Simulation summary

| Formula | Space group | Case | Theory | Atomic volume [Å³/atom] | observed |
|---|---|---|---|---|---|
| spinel CoFe2O4 | Fd-3m | - | MACE-MPA-0 (machine-learned potential) | 11 | - |
| Ga$_2$B$_2$N$_3$As | Pmm2 | - | GGA-PBE | 12 | - |
| HgZn$_3$S$_2$Se$_2$ | P3m1 | - | r2SCAN meta-GGA | 23 | - |
| BaPbSn$_2$O$_6$ | P4/mmm | -1.6% biaxial strain in the (001) plane | GGA-PBE | 14 | - |
| HfVMnOs | F-43m | - | SevenNet-0 (machine-learned potential) | 15 | - |
| K$_4$SnTe$_4$ | P$\bar{4}$3m | - | PW91 | 43 | - |
| Ag$_5$Pb$_2$O$_6$ | P$\bar{3}$1m | - | PET-OMat-S (machine-learned potential) | 16 | volume 15.03 Å³/atom (diffraction) |
| hexagonal GST | P$\bar{3}$m1 | - | rev-vdW-DF2 | 30 | - |
| TiAl$_3$ (titanium trialuminide) | Imm2 | - | EAM (force field) | 17 | - |
| HfZrTi$_2$Si$_8$ | Amm2 | +1% biaxial strain in the (001) plane | GGA-PBEsol | 15 | - |
| ZrSnS$_2$Se$_2$ | Pm | - | rev-vdW-DF2 | 25 | - |
| SiO$_2$ (silica) | P6$_4$22 | - | GGA-PBEsol | 14 | volume 13.23 Å³/atom (diffraction) |
| LiRuN | P63mc | - | GGA-PBE | 13 | - |
| zinc-blende CdSe | F-43m | - | PET-OMAD-S (machine-learned potential) | 28 | CdSe (P63mc): volume 28.05 Å³/atom (diffraction) |
| Ni2HgSn | P-6m2 | - | GGA-PBEsol | 17 | - |
| HgBa2CuO4 | P4/mmm | +1.5% biaxial strain in the (001) plane | DFT-LDA | 17 | - |